Calculated properties

Q: What does HISS give for ordered GaSb$_{0.2}$As$_{0.8}$ [I$\bar{4}$]?
A: The computed lowest direct bandgap is 1.663 eV, the reciprocal of the direction-averaged inverse hole effective mass is 0.146 m₀, the G$_{Hill}$ is 49.73 GPa, the modulus of elasticity (Hill average) is 122.1 GPa, the elastic modulus C$_{11}$ is 131.6 GPa and the elastic modulus C$_{12}$ is 41.34 GPa.

Task: estimate the rev-vdW-DF2 result for AuAlS2 [C2/c] (+0.75% biaxial strain in the (001) plane).
Answer: computed lowest direct bandgap 1.195 eV

When SrHfO3 (Pnma) is measured, the band gap is 6.1 eV (film, spectroscopic ellipsometry).
Q: What does DD-r²SCANH give for SrHfO3 [Cmcm] (-1.5% biaxial strain in the (010) plane)?
A: The computed lowest direct bandgap is 6.846 eV.

Q: What does HISS give for Ga$_2$CuLiSe$_4$ [I$\bar{4}$] (uniaxially strained by +0.75% along [110])?
A: The computed lowest direct bandgap is 2.549 eV.

Measurements on unstrained LiO (P63/mmc) find an optical gap of 3.0 eV (powder, 295 K, UV/Vis diffuse reflectance).
Q: What does PBE0-1/3 give for dilithium peroxide (LiO) [C2/m] (uniaxial strain ∥ [010]: -3.6%, transverse dimensions constant)?
A: The computed lowest direct bandgap is 6.824 eV.

Q: What does sX-LDA give for ordered Sc$_{0.5}$In$_{0.5}$N [P$\bar{4}$m2] (uniaxially strained by -1.5% along [001])?
A: The computed lowest direct bandgap is 2.507 eV.

Task: estimate the r²SCAN+D3(BJ)-ATM result for LuLaSe$_3$ [Pnma].
Answer: computed lowest direct bandgap 2.193 eV

Q: What does HSE06 give for Al$_4$PAs$_2$Sb [I$\bar{4}$]?
A: The computed lowest direct bandgap is 1.751 eV.

Task: estimate the HSE06 result for AgKSe [P4/nmm] ([001], [110] shear strain component = +1.8%).
Answer: computed lowest direct bandgap 1.367 eV, strain energy E$_s$ 0.351 meV per atom and τ 0.236 GPa

Task: estimate the B3PW91 result for AuSbTe [C2/c].
Answer: computed lowest direct bandgap 1.186 eV

Task: estimate the HSE06 result for Pb$_2$Ba [Pnma] (remark: doubtful: the gap is so narrow that the bands may be crossed or inverted).
Answer: computed lowest direct bandgap 0.374 eV

Q: What does r2SCAN give for zirconium(IV) fluoride (ZrF$_4$) [Fdd2]?
A: The computed lowest direct bandgap is 6.918 eV.

Task: estimate the HSE06 result for Zr$_2$Lu$_2$O$_7$ [C2/m].
Answer: computed lowest direct bandgap 5.938 eV

Q: What does rSCAN give for Cd$_3$PbSe$_2$Te$_2$ [Amm2]?
A: The computed lowest direct bandgap is 1.592 eV.

Q: What does r2SCAN give for Mg2Zn2SSe3 [P3m1]?
A: The computed lowest direct bandgap is 2.250 eV.

Task: estimate the HSE06 result for GeSiC2 [P-4m2] (at 2 GPa).
Answer: computed lowest direct bandgap 2.664 eV